Simulation summary

When CrCuBaF<sub>7</sub> [#9] is calculated with r2SCAN+U, the onset of opposite-spin states below the top of the valence band is 0.70 eV and the CBM offset between the two spin channels is 2.09 eV.
When TiCs<sub>2</sub>O<sub>3</sub> [#63] is calculated with DFT-r2SCAN, the ΔE<sub>hull</sub> is 13 meV/atom, the crystal binding energy relative to isolated atoms is 5.03 eV per atom and the density is 4.28 g/cm3.
We ran DFT-r2SCAN on Ga<sub>2</sub>Zn<sub>8</sub>Au [#12] and found that its Au 5d partial density of states at the Fermi level per eV per Au atom is 0.052, its Zn 3d partial density of states at the Fermi level per eV per Zn atom is 0.008, its Ga 4s partial density of states at the Fermi level per eV per Ga atom is 0.098 and its Ga 4p partial density of states at the Fermi level per eV per Ga atom is 0.35.
We ran r2SCAN+rVV10 on Ba4PCl5 [Immm] and found that its avg. Bader charge (Ba) is 1.51 e, its avg. Bader charge (P) is -1.89 e and its avg. Bader charge (Cl) is -0.83 e.
When Ni<sub>5</sub>SbTe<sub>2</sub> [#139] is calculated with r2SCAN+rVV10, the resistivity–mean free path product along the worst axis is 79.7 ×10⁻¹⁶ Ω m².
We ran DFT-HSE06 on Ba2TaNbO6 [Fm-3m] and found that its maximum absolute local magnetic moment on Nb (atomic-sphere integration) is 0.48 μB.
When K<sub>4</sub>O<sub>12</sub>Cl [#204] is calculated with DFT-r2SCAN, the K 3p orbital occupancy per atom is 6.0, the DOS-weighted average of E − E<sub>VBM</sub> over occupied K 3p states is -13.06 eV, the Cl 3p orbital occupancy per atom is 5.8, the DOS-weighted average of E − E<sub>VBM</sub> over occupied Cl 3p states is -1.66 eV, the O 2p orbital occupancy per atom is 4.0 and the DOS-weighted average of E − E<sub>VBM</sub> over occupied O 2p states is -5.14 eV.
We ran DFT-HSE06 on TbLaCs<sub>2</sub>S<sub>4</sub> [#10] (remark: 4f levels left out) and found that its calculated minimum direct band gap is 3.13 eV.
When Pu<sub>2</sub>SrRb<sub>3</sub>O<sub>9</sub> [#8] is calculated with DFT-r2SCAN, the electron effective mass m* is 8.80 m_e.
We ran DFT-r2SCAN on Zr2NbRh5 [Pbam] and found that its volume per atom is 16.1 Å3/atom.
When PtTi<sub>6</sub>Se<sub>2</sub> [#189] is calculated with DFT-r2SCAN, the resistivity–mean free path product along the worst axis is 54.7 ×10⁻¹⁶ Ω m².
When K<sub>2</sub>Cd<sub>2</sub>S<sub>3</sub>O<sub>12</sub> [#19] is calculated with DFT-r2SCAN, the volume per atom is 14.1 Å3/atom. When it is measured, the volume is 14.04 Å³/atom (diffraction).
When Zn<sub>3</sub>Sr<sub>3</sub>Si<sub>2</sub> [#63] is calculated with DFT-r2SCAN, the DOS at the Fermi level is 0.44 per eV per atom.
When NbCr<sub>3</sub>S<sub>8</sub> [#166] is calculated with DFT-r2SCAN, the resistivity–mean free path product along the worst axis is 51.5 ×10⁻¹⁶ Ω m² and the transport spin polarisation is 59 %.
We ran r2SCAN+rVV10 on La<sub>3</sub>As<sub>2</sub>Se [#71] and found that its E<sub>form</sub> is -2.04 eV per atom.
We ran r2SCAN+rVV10 on Sr<sub>3</sub>Sb<sub>2</sub>O [#63] and found that its volume per atom is 29.3 Å3/atom.
We ran r2SCAN+U on Yb2CuOsO6 [C2/m] and found that its maximum spin moment within an atomic sphere is 1.25 μB.
When CaCu2In2 [C2/m] is calculated with DFT-r2SCAN, the bulk modulus is 62 GPa.
When Cu<sub>3</sub>MgBa<sub>2</sub>Sb<sub>4</sub> [#115] is calculated with r2SCAN+rVV10 (remark: metallic, and in good metals electrons carry most of the heat), the bulk modulus divided by modulus of rigidity is 1.77, the longitudinal sound velocity is 4.01 km/s, the transverse speed of sound is 2.27 km/s, the average speed of sound is 2.53 km/s, the Debye temperature θ<sub>D</sub> is 259 K and the minimum lattice thermal conductivity is 0.56 W/m·K.
We ran DFT-r2SCAN on CuRh<sub>3</sub>La<sub>2</sub>P<sub>4</sub> [#115] and found that its E<sub>form</sub> is -1.13 eV per atom.
We ran r2SCAN+U on CuMn3(PO4)4 [Pm] and found that its stiffness matrix element C<sub>46</sub> is 1.6 GPa.
When ZnSr<sub>2</sub>SbO<sub>6</sub> [#14] is calculated with DFT-r2SCAN, the volume per atom is 12.7 Å3/atom.
We ran DFT-r2SCAN on ThCoSiC [P4/nmm] and found that its Th 6d partial density of states at the Fermi level per eV per Th atom is 0.40, its Th 5f partial density of states at the Fermi level per eV per Th atom is 0.21, its Co 3d partial density of states at the Fermi level per eV per Co atom is 0.51, its Si 3p partial density of states at the Fermi level per eV per Si atom is 0.15 and its C 2p partial density of states at the Fermi level per eV per C atom is 0.22.
When Cs3Cu2O4 [Cmcm] is calculated with DFT-HSE06, the calculated E<sub>g</sub> is 2.19 eV.